{"compound": "Pt₁₀Mn₂AsP", "space_group": "#139", "system": "FM ordering", "method": "PBEsol", "total magnetic moment per atom [Bohr magnetons per atom]": 0.64}
{"compound": "Bi₂RbCsO₅", "space_group": "#1", "method": "DD-r2SCANH", "computed bandgap [eV]": 2.88}
{"compound": "rock-salt GeSe", "space_group": "Fm-3m", "system": "at 2 GPa", "method": "rev-vdW-DF2", "cell volume per atom [Å^3/atom]": 21.7, "experiment": "GeSe (Pnma) at ambient pressure: volume 22.57 Å³/atom (diffraction)"}
{"compound": "GeBiSbS4", "system": "sheet", "method": "sX-LDA", "remark": "doubtful", "ionisation energy [eV]": 6.48}
{"compound": "Cu₅S", "space_group": "#12", "method": "PBEsol", "remark": "without LO-TO splitting", "highest Γ-point phonon frequency [1/cm]": 229}
{"compound": "WCo₂Si₃", "space_group": "#115", "method": "HSE06", "computed min. direct gap [eV]": 0.897}
{"compound": "TaSr₂NO₃", "space_group": "#71", "system": "biaxial ε_∥ = -1.5%, (001) plane", "method": "N12", "cell volume per atom [Å^3/atom]": 14.1}
{"compound": "C₂N₂O₆S₂", "space_group": "#15", "system": "at 3 gigapascals", "method": "rVV10", "remark": "doubtful", "directional harmonic mean hole mass ⟨1/m_h*⟩⁻¹ [mₑ]": 5.811}
{"compound": "Te₂AsPCl₂", "space_group": "#8", "method": "LDA", "directional harmonic mean hole mass ⟨1/m_h*⟩⁻¹ [mₑ]": 0.578}
{"compound": "InCoMn₂", "space_group": "#216", "system": "+3.6% biaxial strain in (001), no Poisson relaxation", "method": "PBEsol", "remark": "doubtful", "density of electronic states g(E) within roughly 0.2 eV on either side of the Fermi level [states/eV per atom]": 0.768, "mean carrier speed at the Fermi energy [10⁵ m/s]": 1.994, "spin polarisation near the Fermi level [%]": -7.35, "maximum spin magnetic moment on a single atom [μB]": 3.301, "E_MCA (positive: easy axis, negative: easy plane) [meV per atom]": -0.027, "E_MCA/V (easy axis positive) [MJ/m³]": -0.302}
{"compound": "Ru2CuAl6", "space_group": "C2/c", "method": "r²SCAN", "density of electronic states g(E) within roughly 0.4 eV on either side of the Fermi level [states/eV per atom]": 0.453, "ΔE vs. Immm order [meV per atom]": 0.014}
{"compound": "Cu₄CdCaO₆", "space_group": "#25", "method": "r2SCAN+D3(BJ)", "remark": "doubtful: it includes the strain energy of another functional's geometry", "formation energy per atom [eV per atom]": -1.22}
{"compound": "Cu2ZnGaTe4", "space_group": "Aem2", "method": "PBEsol", "formation energy per atom [eV per atom]": -0.21}
{"compound": "Au2Ag6Bi", "space_group": "Immm", "method": "LDA", "remark": "doubtful: it includes the strain energy of another functional's geometry", "formation energy per atom [eV per atom]": 0.07}
{"compound": "TlCs₂PO₄", "space_group": "#44", "method": "MGGAC", "computed bandgap [eV]": 4.19}
{"compound": "rubidium hexafluorobromate", "space_group": "#166", "method": "PBEsol", "mass density [g/cm^3]": 3.352, "average nearest-neighbour interatomic distance [angstrom]": 2.043}
{"compound": "C₁₀H₁₀Cl₂HgN₆O₂", "space_group": "#2", "system": "at 6 gigapascals", "method": "LDA", "CBM effective mass [mₑ]": 3.89}
{"compound": "InPt₂Zr", "space_group": "#123", "method": "r²SCAN", "density of electronic states g(E) within roughly 0.4 eV on either side of the Fermi level [states/eV per atom]": 0.639, "ΔE vs. Fm-3m order [meV per atom]": 153.5}
{"compound": "Sn₂Ta₂S₇Se", "space_group": "#156", "method": "HSE06", "remark": "doubtful: it includes the strain energy of another functional's geometry", "formation energy per atom [eV per atom]": -0.69}
{"compound": "Ir₃Cr", "space_group": "#221", "method": "BEEF-vdW", "computed bandgap [eV]": 0.00}
{"compound": "Ni₃Pt₂Co₂", "space_group": "#12", "system": "uniaxially strained by +1.6% along [010]", "method": "LDA", "computed bandgap [eV]": 0.00}
{"compound": "SnNa₂MgS₄", "space_group": "#82", "system": "lattice fixed to that of MgNa₂SnSe₄", "method": "PBEsol", "directional harmonic mean hole mass ⟨1/m_h*⟩⁻¹ [mₑ]": 0.798, "Voigt–Reuss–Hill shear modulus [GPa]": 9.86, "polycrystalline Young's modulus (Hill) [GPa]": 24.15, "elastic modulus C11 [GPa]": 38.64, "elastic modulus C12 [GPa]": 2.86}
{"compound": "AgNbN2", "space_group": "R-3m", "method": "HSE06", "computed bandgap [eV]": 1.66}
{"compound": "CdBe₄Te₅", "space_group": "#119", "method": "r²SCAN", "cell parameter a [angstrom]": 4.096, "cell parameter along the c axis [angstrom]": 29.72, "mass density [g/cm^3]": 5.237, "average nearest-neighbour interatomic distance [angstrom]": 2.500}